Simulation summary

DFT-LDA gives ZrNbSi2O7 (C2, monoclinic) (remark: doubtful: a missing or small moment may come from starting with too little spin, or none) a density of states within about 0.4 eV of the Fermi level of 0.307 states/eV per atom.

rMS-RPBEl predicts that YFe2GeSi (I4mm, tetragonal) (remark: doubtful) has a volume of 15.4 Å³ per atom.

PBEsol+DMFT gives MoW3 (P4/mmm) a largest lasting moment of a d shell in the paramagnet of 0.058 μB, a largest instantaneous moment of a d shell of 1.713 μB and a mass enhancement of the quasiparticles of 1.026.

evGW0@r²SCAN gives ScAgO2 (P63/mmc, hexagonal) a calculated band gap of 3.93 eV. Experiment gives ScAgO2 (R-3m) an optical gap of 3.8 eV (powder, diffuse reflectance).

HSE06 hybrid DFT predicts that Hf4Ga2CN (P-3m1) (on the lattice of Ti4Ga2CN) has a calculated band gap of 0.00 eV.

OFR2 gives CaAu3B (P-6m2, hexagonal) a density of states within about 0.2 eV of the Fermi level of 0.367 states/eV per atom.

optPBE-vdW gives Fr5CuO2Te (P4/mmm) a volume of 41.1 Å³ per atom.

HSE06 hybrid DFT gives TaAu5 (Cmmm, orthorhombic) an elastic Debye temperature of 170.0 K.

DD-RSH-CAM predicts that AgIn2AlF6 (Fm-3m, cubic) has a calculated smallest direct gap of 5.054 eV.

PBEsol+D3(BJ) predicts that Ge2N2O (Cmc21, orthorhombic) (uniaxially strained by +1% along [010]) has a calculated band gap of 2.85 eV.

r²SCAN+D4 predicts that Ba2Bi2O5 (P21/c, monoclinic) has a mean electronic relative permittivity of 4.812 and a long-wavelength refractive index (mean over directions) of 2.194.

r2SCAN meta-GGA gives silica (SiO2) (C2221, orthorhombic) (uniaxially strained by +1.5% along [001]) (remark: without LO-TO splitting) a highest zone-center phonon of 1256 cm⁻¹. When unstrained SiO2 (P42/mnm) is measured, the highest zone-centre phonon is 966.2 cm⁻¹ (Raman).

DFT-LDA predicts that alpha-titanium (P63/mmc, hexagonal) has a density of states within about 0.4 eV of the Fermi level of 1.389 states/eV per atom.

PET-OMat-S (machine-learned potential) gives VNiGa2 (P4/mmm, tetragonal) a bulk modulus of 145 GPa.

DFT (PBEsol) gives HfZrMoN3 (P63mc, hexagonal) a lowest optical phonon at the zone centre (negative if imaginary) of 46.06 cm⁻¹.

r2SCAN meta-GGA gives BaMg2SeS2 (Immm) (-3% uniaxial strain along [001]) a lowest optical phonon at the zone centre (negative if imaginary) of 52.79 cm⁻¹, a mean electronic relative permittivity of 4.842 and a long-wavelength refractive index (mean over directions) of 2.200.